First-principles data

When Pd2PtSc2Zr (Immm) is calculated with HSE06 hybrid DFT, the density of electronic states g(E) within roughly 0.4 eV on either side of the Fermi level is 0.393 states/eV per atom and the highest Gamma-point phonon wavenumber of the calculated cell is 232.2 cm-1. When Ba2Br3I (P-4m2) is calculated with HSE06+D3, the calculated band gap is 5.2 eV. When MgRbSb (P4/nmm) (under an applied pressure of 1 GPa) is calculated with GGA-PBEsol, the cell volume per atom is 32 Å³/atom. When AlGa2Zr (P4/mmm) (constrained to the ZrZnGa2 lattice) is calculated with r2SCAN meta-GGA (remark: without LO-TO splitting), the highest phonon wavenumber at q = 0 (without LO–TO splitting) is 310 cm-1. We ran HSE06 hybrid DFT on BaGaPd (P-6m2) and found that its calculated band gap is 0.0 eV. We ran r2SCAN meta-GGA on MgZn6Se6Te (R3m) and found that its cell volume per atom is 24 Å³/atom. When Ta5Ru (Cmmm) (+4.5% uniaxial strain along [100]) is calculated with PET-OMat-S (machine-learned potential), the cell volume per atom is 18 Å³/atom. When silicon(IV) selenide (P6322) is calculated with DD-PBE0, the calculated minimum direct energy gap is 1.444 eV. We ran optB88-vdW on 1T-HfS2 (P-3m1) (at 2 GPa) and found that its wavenumber of the lowest-lying optical phonon at the Brillouin zone centre (negative if imaginary) is 154.7 cm-1. When AsBaPt2 (I-42d) (ε = -3% along [110], all other strain components zero) is calculated with r2SCAN meta-GGA (remark: doubtful), the strain energy per atom is 7.052 meV/atom. We ran HSE06+D3 on BrIIn2Te2 (Cm) and found that its density is 4.855 g/cc, its nearest-neighbor distance averaged over all atoms is 2.668 angstrom, its a-axis length is 16.11 angstrom, its unit-cell parameter b is 4.390 angstrom, its cell length c is 7.529 angstrom and its β (conventional cell) is 117.3 °. We ran r2SCAN+D3(BJ)-ATM on BiAsO4 (I41/a) (-1.5% biaxial strain in the (110) plane) and found that its calculated minimum direct energy gap is 3.646 eV. When C3MoSi2 (P3m1) is calculated with vdW-DF, the density of electronic states g(E) within roughly 0.2 eV on either side of the Fermi level is 0.259 states/eV per atom. We ran MACE-MPA-0 (machine-learned potential) on AgGeLiTe4Zn (I-4) and found that its modulus of rigidity (Hill average) is 10.91 GPa, its Young's modulus E in the Hill approximation is 29.25 GPa, its highest Gamma-point phonon wavenumber of the calculated cell is 330.1 cm-1, its mixing energy relative to Li2ZnGeTe4 and Ag2ZnGeTe4 in the I-42m structure is -1.975 meV/atom, its ν (Hill average) is 0.341 and its longitudinal acoustic velocity (polycrystalline average) is 2.972 km s⁻¹. When Hf2NbRh6Zn3 (Immm) is calculated with r2SCAN meta-GGA, the enthalpy of formation is -0.8 eV per atom. We ran PBE0 on calcium metagermanate (R-3) and found that its cell volume per atom is 12 Å³/atom. Experiment gives CaGeO3 (Pnma) a volume of 10.32 Å³/atom (diffraction). We ran HSE06 hybrid DFT on SeTi3 (R-3c) and found that its calculated band gap is 0.0 eV. We ran r2SCAN+rVV10 on S2Se2Sn3Te2 (P3m1) and found that its cell volume per atom is 27 Å³/atom. We ran revTPSS on BaRuIrGe2 (I-4m2) and found that its enthalpy of formation is -0.6 eV per atom. We ran WC on MgTe2Zn (P-31m) (remark: doubtful: it includes the strain energy of another functional's geometry) and found that its enthalpy of formation is -0.5 eV per atom. When post-perovskite magnesium metagermanate (under biaxial strain of +1% in the (010) plane) is calculated with r2SCAN meta-GGA, the cell volume per atom is 9 Å³/atom. In experiments on unstrained MgGeO3 (C2/c), the volume is 10.88 Å³/atom (293 K, diffraction). When AgCScY2 (P4/mmm) is calculated with PET-MAD-S 1.6 (machine-learned potential), the elastic stiffness coefficient c44 is 43.84 GPa, the ν (Hill average) is 0.244, the longitudinal acoustic velocity (polycrystalline average) is 5.282 km s⁻¹, the shear sound speed (polycrystalline) is 3.071 km s⁻¹ and the ΘD (elastic) is 364.7 K. When Cr3Hf2Mn (R-3m) (+3.6% [11-20] uniaxial strain) is calculated with vdW-DF3-opt1, the cell volume per atom is 14 Å³/atom. When AsCd2P3 (C2) is calculated with GLLB-SC, the directionally averaged hole effective mass (harmonic mean) is 0.641 m0.